{"compound": "gray As", "space_group": "R-3m", "method": "BLYP", "remark": "it relaxed far from the starting structure", "volume per atom [Å3/atom]": 59.7, "measured": "volume = 21.30 Å³/atom (4 K, diffraction)"}
{"compound": "zinc-blende BeTe", "method": "DFT-PBE", "lattice parameter a [Å]": 5.675, "measured": "a = 5.63 Å (zincblende)"}
{"compound": "delta-Ni2Si", "method": "MS2", "volume per atom [Å3/atom]": 10.6, "measured": "volume = 10.92 Å³/atom (diffraction)"}
{"compound": "YAu3", "space_group": "#59", "method": "DFT-PBE", "lattice parameter a [Å]": 5.053, "lattice constant b [Å]": 6.215, "lattice constant c [Å]": 5.151}
{"compound": "β-NaBH4", "space_group": "#137", "method": "r2SCAN+D3", "lattice parameter a [Å]": 4.239, "lattice constant c [Å]": 5.745, "measured": "a = 4.332 Å (low-temperature tetragonal, below 190 K, X-ray diffraction)"}
{"compound": "D8m V5Si3", "method": "DFT-PBE", "formation energy [eV/atom]": -0.59, "measured": "formation enthalpy = -472 kJ/mol (give or take 0.021)"}
{"compound": "CeRhAs", "space_group": "#62", "method": "DFT-r2SCAN", "m_spin(Ce) [Bohr magnetons]": 0.00}
{"compound": "PrFe4P12", "space_group": "Im-3", "method": "DFT-HSE06", "shear modulus of a randomly oriented polycrystal [GPa]": 133, "isotropic Young's modulus [GPa]": 315, "effective isotropic Poisson ratio": 0.188, "elastic stiffness coefficient c11 [GPa]": 355, "elastic stiffness coefficient c12 [GPa]": 75.5, "elastic stiffness coefficient c13 [GPa]": 75.5}
{"compound": "BaFeF4", "space_group": "Cmc21", "method": "B3LYP", "theoretical energy band gap [eV]": 4.10}
{"compound": "Co2SiO4", "space_group": "#62", "method": "r2SCAN+D4", "speed of sound for longitudinal waves [km s⁻¹]": 7.02, "shear sound velocity [km s⁻¹]": 3.59, "Debye temperature (Θ_D) [K]": 547, "measured": "longitudinal speed of sound = 7.004 km/s (olivine, single crystal, 298 K, Hill average of single-crystal constants, resonance), transverse speed of sound = 3.63 km/s (olivine, 298 K, Hill average from measured single-crystal elastic constants, resonance), Debye temperature = 551 K (olivine, 298 K, from elastic constants, from Hill average of measured single-crystal elastic constants, resonance)"}
{"compound": "cubic BaSnO3", "space_group": "#221", "method": "r2SCAN+rVV10", "volume per atom [Å3/atom]": 14.0, "measured": "volume = 13.87 Å³/atom (diffraction)"}
{"compound": "beta-GaS", "space_group": "#194", "method": "DFT (LDA)", "elastic stiffness coefficient c33 [GPa]": 36.8, "elastic stiffness coefficient c44 [GPa]": 9.8, "elastic stiffness coefficient c66 [GPa]": 45.2, "measured": "C33 = 38 GPa (Brillouin scattering by Polian et al.), C44 = 9.96 GPa, C66 = 44.3 GPa (Brillouin scattering by Polian et al.)"}
{"compound": "Ti2AlC MAX phase", "space_group": "#194", "method": "r2SCANh", "Debye temperature (Θ_D) [K]": 767, "measured": "Debye temperature = 741 K (polycrystal, from elastic constants, resonant ultrasound spectroscopy)"}
{"compound": "Pb7O4(BO3)Br3", "space_group": "#15", "method": "vdW-DF2", "lattice parameter a [Å]": 17.183, "lattice constant b [Å]": 9.216, "lattice constant c [Å]": 22.315, "lattice parameter β [degrees]": 97.57}
{"compound": "CuAu-type NbIr", "method": "vdW-DF-cx", "K_0 [GPa]": 281, "measured": "bulk modulus = 301 GPa (CuAu type)"}
{"compound": "L12 Pd3Sn", "method": "r2SCAN+D4", "formation energy [eV/atom]": -0.52}
{"compound": "Rb", "space_group": "Im-3m", "method": "optB86b-vdW", "lattice parameter a [Å]": 5.534, "measured": "a = 5.59 Å (12 K)"}
{"compound": "stibnite Sb2S3", "method": "r2SCAN+D4", "remark": "the highest polar mode's", "zone-center transverse-optic mode frequency ω_TO [cm⁻¹]": 346}
{"compound": "L21 Ni2ZrAl", "method": "vdW-DF-cx", "volume per atom [Å3/atom]": 14.0}
{"compound": "CeN", "space_group": "#225", "method": "B3LYP", "formation energy [eV/atom]": -1.57, "measured": "formation enthalpy = -78.2 kcal/mol (298 K)"}
{"compound": "chalcopyrite CdSiP2", "method": "LAK", "speed of sound for longitudinal waves [km s⁻¹]": 6.04, "shear sound velocity [km s⁻¹]": 3.39, "Debye temperature (Θ_D) [K]": 398, "measured": "Debye temperature = 282 K (chalcopyrite)"}
{"compound": "ceria (CeO2)", "method": "revPBE", "formation energy [eV/atom]": -3.27, "measured": "formation enthalpy = -1088.7 kJ/mol, or -3.7612 eV/atom (298 K)"}
{"compound": "CoSn-type RhPb", "method": "RPBE", "lattice parameter a [Å]": 5.800, "lattice constant c [Å]": 4.559, "measured": "a = 5.678, c = 4.428 Å (diffraction)"}
{"compound": "MnP-type PdGe", "space_group": "Pnma", "method": "BLYP", "formation energy [eV/atom]": -0.34}